At the revTPSS level, a Re dopant on a Si site (site 2 of 2) in Pd2Si (palladium silicide) in P31m (1 in 9) (remark: doubtful: it includes the strain energy of another functional's geometry) shows an energy of substitution of 4.11 eV. At the HISS+SOC level, a thin (10-10)-oriented layer of Pt3GeBi5 (about 11 Å thick (on the ordered crystal's own axes)) (remark: doubtful: this k-mesh is coarse for a metal) shows a vacuum work function of 4.35 eV. At the MS-PBEl level, the (110) surface of TaNbCrRu in P4mm (8.7 Å film) (remark: doubtful: the cells may be in different spin or electronic states, so their differences needn't come from the stated change) shows a near-Fermi-level density of states (DOS, window half-width ≈ 0.2 eV) of 0.923 states/eV per atom. At the DFT (PBEsol) level, a neutral Mg monovacancy in RbKMgH4 in I4mm (63-atom cell) shows a mean outward relaxation of the nearest neighbours around the defect of 0.263 Å and a largest displacement magnitude among host-lattice atoms of 0.549 Å. According to DFT (PBEsol), a (001) film of ScZr2Fe (about 8 Å thick (on the ordered crystal's own axes)) has a cell parameter a of 6.275 Å, a cell parameter along the b axis of 8.757 Å, an average nearest-neighbor distance ⟨dNN⟩ of 2.456 Å and a thickness between the outermost atoms of 7.169 Å. At the HSE06 hybrid DFT level, Sb substituting for S (site 3 of 4) in In4SiS4 in Cc (1 in 16) shows a calculated widest band gap in the vicinity of the Fermi level of 0.216 eV and a calculated electronic gap between occupied and empty levels of 0.000 eV. At the r2SCAN meta-GGA level, a neutral Ba monovacancy in BaPdSb2 in P21/m (32-atom cell) shows a mean outward relaxation of the nearest neighbours around the defect of -0.026 Å and a largest displacement magnitude among host-lattice atoms of 0.107 Å. At the DFT-LDA level, TmS (thulium monosulfide) in Fm-3m shows a Fermi-surface average of vF of 0.311 10⁵ m/s, a spin polarisation of the electronic states near the Fermi level of -98.02 % and a maximum site-projected spin moment of 1.195 Bohr magnetons. In the lab, TmS (Fm-3m) shows an ordered moment of 4 μB (for Tm). At the MACE-MPA-0 (machine-learned potential) level, Cs2CdGeS3O in P1 shows a volume of 29.7 A^3/atom. According to r2SCAN meta-GGA, a neutral N interstitial in Y6PSe3S2 in C2/m (36-atom cell) has a near-Fermi-level density of states (DOS, window half-width ≈ 0.4 eV) of 0.315 states/eV per atom. At the r2SCAN meta-GGA level, a Pt dopant on a Cu site in Cu3SbS4 in P-43m (1 in 12) shows a cell parameter a of 5.391 Å, a ⟨dNN⟩ (dopant site, 4-fold coordination) of 2.331 Å and a per-atom volume change ΔV/V0 of 1.029 %. According to BLYP, γ-CuI in F-43m has a volume of 31.3 A^3/atom. When it is measured, the volume is 29.08 Å³/atom (diffraction). At the HSE06 hybrid DFT level, the (11-20) surface of RhPt2Zn in R-3m (9.6 Å film) shows a calculated bandgap energy of 0.00 eV. At the r2SCAN meta-GGA level, a S dopant on a Te site in Sc7Te in Cmcm (1 in 4) shows a cell parameter a of 3.613 Å, a cell parameter along the b axis of 11.52 Å, a unit cell dimension c of 18.39 Å, a ⟨dNN⟩ (dopant site, 11-fold coordination) of 3.038 Å and a per-atom volume change ΔV/V0 of -1.869 %. According to SG4, a Pt dopant on an Ir site (site 1 of 2) in Zr2MnIr2CuAl2 in P-4m2 (1 in 8) has a near-Fermi-level density of states (DOS, window half-width ≈ 0.4 eV) of 0.496 states/eV per atom. At the optB86b-vdW+SOC level, the (110) surface of IrCoGe2 in Fm-3m (6.3 Å film) (remark: doubtful: it includes the strain energy of another functional's geometry) shows a surface energy per unit area of 0.89 J/m².